DFT results

When YAuP2 [I-4m2] (on the lattice of YNiP2) is calculated with r²SCAN, the mean nearest-neighbour (NN) spacing is 2.322 Å and the average of the 4 shortest interatomic distances from the Au site is 2.280 Å. When cubic BaMoO$_3$ (+1.2% (001) biaxial strain) is calculated with r²SCAN (remark: without LO-TO splitting), the highest optical phonon frequency at Γ is 552 1/cm. We ran evGW0@PBEsol on CsNbO$_3$ [#99] (constrained to the TlNbO$_3$ lattice) and found that its calculated E$_g$ is 3.6 eV. When Mg$_3$Rh$_3$In [#166] is calculated with PBEsol, the mean density of states in a window of roughly ±0.2 eV centred on E$_F$ is 0.282 states/eV per atom, the shear modulus (VRH average) is 62.21 GPa, the Young's modulus E in the Hill approximation is 157.9 GPa, the elastic stiffness constant C$_{11}$ is 210.8 GPa, the elastic stiffness constant C$_{12}$ is 79.43 GPa and the elastic stiffness constant C$_{13}$ is 68.26 GPa. We ran HISS on Cs$_4$K$_2$Rb$_2$SeS$_3$ [#42] and found that its calculated E$_g$ is 3.2 eV. We ran PET-OMat-S (machine-learned potential) on Al5As2P3 [R3m] and found that its elastic stiffness constant C$_{44}$ is 38.52 GPa, its Hill-averaged Poisson ratio is 0.258, its Vickers hardness H$_V$ from an empirical formula is 6.597 GPa, its longitudinal sound velocity v$_l$ (polycrystalline) is 6.836 km s⁻¹, its v$_t$ (polycrystal) is 3.907 km s⁻¹ and its θ$_D$^el is 461.9 K. We ran PBEsol on CaInFeF$_6$ [#149] and found that its θ$_D$^el is 220.8 K. When Hf$_2$InAl [#119] is calculated with PBEsol, the elastic stiffness constant C$_{13}$ is 53.40 GPa, the elastic stiffness constant C$_{33}$ is 210.0 GPa, the elastic stiffness constant C$_{44}$ is 55.77 GPa, the Drude ħω_p (rms average over x, y and z) is 2.792 eV, the unscreened plasma energy in the basal plane is 2.513 eV and the Drude plasma frequency for light polarized along c is 3.278 eV. We ran PBEsol on Mg$_3$ZnO$_4$ [#25] (+1.5% (001) biaxial strain) (remark: without LO-TO splitting) and found that its highest optical phonon frequency at Γ is 542 1/cm. When NbMo$_5$Ir$_2$ [#115] is calculated with PBEsol, the calculated E$_g$ is 0.0 eV. We ran PBEsol+D3(BJ) on In$_2$GaAlSb$_2$P$_2$ [#1] and found that its calculated E$_g$ is 0.6 eV. When In$_3$GaBNP$_4$ [#8] is calculated with HSE06, the volumetric mass density is 4.904 g/cm3, the mean nearest-neighbour (NN) spacing is 2.139 Å, the lattice parameter a is 12.03 Å, the b lattice parameter is 3.798 Å, the lattice constant c is 9.360 Å and the angle β between the conventional lattice vectors a and c is 116.9 °. We ran PBEsol on TaSbO5 [P4/nmm] (remark: without LO-TO splitting) and found that its highest optical phonon frequency at Γ is 908 1/cm. When Be$_3$Mg$_2$CdSe$_6$ [#5] is calculated with r²SCAN, the ε(0) is 8. When BaSrSbI [#160] is calculated with optB88-vdW (remark: doubtful), the electron band mass is 0.41 m_e. We ran r²SCAN on Na$_2$MgSiS$_4$ [#121] (remark: without LO-TO splitting) and found that its highest optical phonon frequency at Γ is 519 1/cm. We ran PBEsol+U on iron pyrite (FeS$_2$) (at p = 5 GPa) and found that its volume per atom is 13 A^3/atom. When FeS2 (Pa-3) at ambient pressure is measured, the volume is 13.25 Å³/atom (295 K, diffraction). We ran PBEsol on MgYCu$_2$ [#123] and found that its intrinsic resistivity at 300 K is 17 μΩ-cm. We ran PBEsol on Ti$_4$Pt$_4$Sn$_3$Si [#38] (remark: doubtful) and found that its mean clamped-ion dielectric constant is 19.84, its directionally averaged lattice thermal conductivity κ$_L$ at 300 K is 12.78 W/m-K, its average lattice thermal conductivity of the isotopically pure crystal at 300 K is 12.96 W/m-K and its directionally averaged long-wavelength refractive index is 4.455. When Mg$_2$Sn$_2$P$_3$As [#5] (ε$_{biax}$ = +2.25% in the (001) plane, all other strains zero) is calculated with HISS, the lowest optical-branch frequency at the BZ center (negative for an imaginary mode) is 93.98 1/cm. When Sr2RhAg [P4/mmm] is calculated with PBEsol, the lowest optical-branch frequency at the BZ center (negative for an imaginary mode) is 72.77 1/cm. When SrZnAsI [R-3m] is calculated with rVV10, the bulk modulus B$_0$ is 27 GPa. We ran MACE-MPA-0 (machine-learned potential) on ScNbO$_4$ [#12] and found that its volume per atom is 14 A^3/atom. We ran WC on RhSn2 [Fm-3m] and found that its E$_f$ is -0.4 eV/atom.